DFT results

| Compound | Symmetry | Case | Method | V/N [Å³/atom] | experiment |
|---|---|---|---|---|---|
| LuScSi2O7 | C2/m, no. 12 | C2 ordered phase, 67% dissimilar pairs | SevenNet-0 (machine-learned potential) | 12 | - |
| M'-yttrium orthotantalate | - | biaxial ε∥ = -3%, (100) plane | PBEsol | 12 | unstrained YTaO4 (P2/c): volume = 12.25 Å³/atom (diffraction) |
| BaPb2Sn3O9 | P4/mmm, no. 123 | - | PBEsol | 14 | - |
| In3AlGa2N6 | P31m, no. 157 | ε_[0001] = +1.5%, uniaxial | GFN1-xTB (tight binding) | 15 | - |